First-principles data

1. MnP-type palladium monosilicide [Pnma, no. 62], (001) biaxial strain, ε = -1%: DFT (r2SCAN) mean atomic volume 15 Å3/atom; vs experimental value: unstrained PdSi (Pnma): volume 14.51 Å³/atom (diffraction)
2. CsKLi2S2 [P4mm]: DFT (r2SCAN) mean atomic volume 24 Å3/atom
3. lutetium disilicate [C2/m, no. 12]: DFT (r2SCAN) mean atomic volume 13 Å3/atom; vs experimental value: volume 12.51 Å³/atom (293 K, diffraction)
4. boron monoselenide [R-3m, no. 166]: r2SCAN+rVV10 mean atomic volume 16 Å3/atom
5. CsCdP [P4/nmm]: DFT (r2SCAN) mean atomic volume 30 Å3/atom
6. Li2SiS3 [Cmc2_1, no. 36], P = 6 GPa: DFT (LDA) mean atomic volume 17 Å3/atom
7. In2AlNAs2 [I-4m2], +1% biaxial strain in the (001) plane: DFT (r2SCAN) mean atomic volume 22 Å3/atom
8. ZrHf3S2 [P-3m1, no. 164]: DFT-PBEsol mean atomic volume 19 Å3/atom
9. W2TiSb [P4_2/mmc, no. 131]: SevenNet-0 (machine-learned potential) mean atomic volume 17 Å3/atom
10. GeSi6C [P3m1], +1.5% biaxial strain in the (0001) plane: PET-MAD-S 1.6 (machine-learned potential) mean atomic volume 18 Å3/atom
11. Cu2Y2Zn2As3P [Cm, no. 8]: DFT (r2SCAN) mean atomic volume 19 Å3/atom
12. Pd2CaGe2 [I4/mmm, no. 139]: DFT-PBEsol mean atomic volume 18 Å3/atom
13. elemental rhodium [P6_3/mmc, no. 194], (0001) biaxial strain, ε = +1%: vdW-DF2 mean atomic volume 16 Å3/atom; vs experimental value: unstrained Rh (Fm-3m): volume 13.75 Å³/atom (diffraction)
14. Ta3ZrC4 [I4/mmm, no. 139]: SevenNet-l3i5 (machine-learned potential) mean atomic volume 12 Å3/atom
15. Cu3K2RbAsP [R3m, no. 160]: DFT (LDA) mean atomic volume 22 Å3/atom
16. Zn4NiPtLa2 [Amm2, no. 38]: r2SCAN+SOC mean atomic volume 19 Å3/atom
17. NiTaAs [P6_3/mmc, no. 194]: HSE12s mean atomic volume 14 Å3/atom
18. PdCuSc2 [Fm-3m, no. 225]: hybrid DFT (HSE06) mean atomic volume 18 Å3/atom
19. C15 Rh2Ca: DFT (r2SCAN) mean atomic volume 18 Å3/atom
20. BSeCl [Amm2, no. 38], +2% uniaxial strain parallel to [010]: DFT (LDA) mean atomic volume 23 Å3/atom
21. kotulskite (palladium monotelluride), -0.75% uniaxial strain parallel to [0001]: DFT-PBEsol mean atomic volume 21 Å3/atom; vs experimental value: unstrained PdTe (P63/mmc): volume 21.17 Å³/atom (diffraction)
22. PbAgTeF [P4/nmm, no. 129], P = 6 GPa: rev-vdW-DF2 mean atomic volume 21 Å3/atom
23. HfZr2C2N [P-3m1, no. 164]: OFR2 mean atomic volume 12 Å3/atom
24. indium metal [I4/mmm, no. 139], -2% uniaxial strain parallel to [001]: DFT (r2SCAN) mean atomic volume 26 Å3/atom; vs experimental value: unstrained In (I4/mmm): volume 26.14 Å³/atom (diffraction)